DFT results

## Li9Ge4 in P6_3/mmc, applied [1-100]–[11-20] shear of +2.25%
PET-OMAD-S (machine-learned potential) results
total energy per atom referenced to zero strain: 0.484 meV per atom
shear stress component: 0.453 GPa

## SnGeSi4 in Imm2, (001) in-plane biaxial strain of +1.5%
DFT (PBEsol) results
largest Ge–ligand distance in the first coordination shell: 2.436 Å
strain component in the direction normal to (001): -1.264 %

## Cu2GaScO4 in P-3m1, applied [11-20]–[0001] shear of +3.6%
PET-OMAD-S (machine-learned potential) results
total energy per atom referenced to zero strain: 0.853 meV per atom
shear stress component: 0.697 GPa

## fluorite-type SiO2
non-SCC DFTB (tight binding) results
energy relative to the I4/mmm phase: 1575 meV per atom

## NiRu2 in P-3m1
DFT-LDA results
product of resistivity and electron mean free path along the c direction: 5.545 10⁻¹⁶ Ω m²

## In3Al3N4P2 in P3m1
PBE+D3(BJ) results
unit-cell edge length a: 3.231 Å
lattice parameter c: 20.30 Å
D_calc: 4.915 g/cm3
average nearest-neighbor distance: 2.125 Å

## cotunnite (PbCl2), +4.5% equibiaxial strain in (001), other strain components zero
r2SCAN meta-GGA results
average nearest-neighbor distance: 2.821 Å
minimum first-shell coordination distance d_min of Pb: 2.763 Å
largest Pb–ligand distance in the first coordination shell: 3.292 Å

## Sn4S5Se3 in P3m1, (0001) in-plane biaxial strain of -1.5%
PBE+D3(BJ) results
calculated band gap E_g: 0.15 eV
experimental value: unstrained SnS1.25Se0.75 (alloy, P-3m1): optical gap = 1.71 eV (300 K, piezoreflectance)

## GeZrO3 in P4mm
MACE-MPA-0 (machine-learned potential) results
formation enthalpy: -2.37 eV per atom

## SrZrFe4 in F-43m, pressure: 16 GPa
DFT (PBE) results
remark: doubtful
DOS(E_F): 0.987 states/eV per atom
spin polarization near the Fermi level: -6.71 %

## Z-phase NbCrN, (001) in-plane biaxial strain of -0.5%
r2SCAN meta-GGA results
remark: without LO-TO splitting
highest Γ-point phonon frequency: 582 cm-1

## Ti2SiTe6 in C2/m
DFT (PBEsol) results
average DOS within approximately ±0.2 eV of the Fermi level: 0.458 states/eV per atom

## Sn3Si in P3m1
LAK results
atomic volume: 33.0 Å3/atom

## Be2TaScGa2 in P-3m1, pressure: 4 GPa
DFT (PBEsol) results
remark: doubtful
unit-cell edge length a: 3.946 Å
lattice parameter c: 6.128 Å
mean distance between the gallium site and the 3 closest atoms: 2.283 Å

## Ga4S3Te3 in Immm, pressure: 2 GPa
r2SCAN meta-GGA results
unit-cell edge length a: 3.754 Å
unit cell dimension b: 5.629 Å
lattice parameter c: 20.38 Å
D_calc: 5.845 g/cm3
average nearest-neighbor distance: 2.608 Å
minimum first-shell coordination distance d_min of S: 2.406 Å

## La4O4SSe in P2/m
SevenNet-0 (machine-learned potential) results
G_Hill: 41.95 GPa
E_VRH: 108.7 GPa
isotropic Poisson ratio (VRH): 0.295
longitudinal sound speed in the polycrystalline material: 4.929 km/s
aggregate shear-wave velocity V_S: 2.657 km/s
Debye characteristic temperature from elastic data: 323.1 K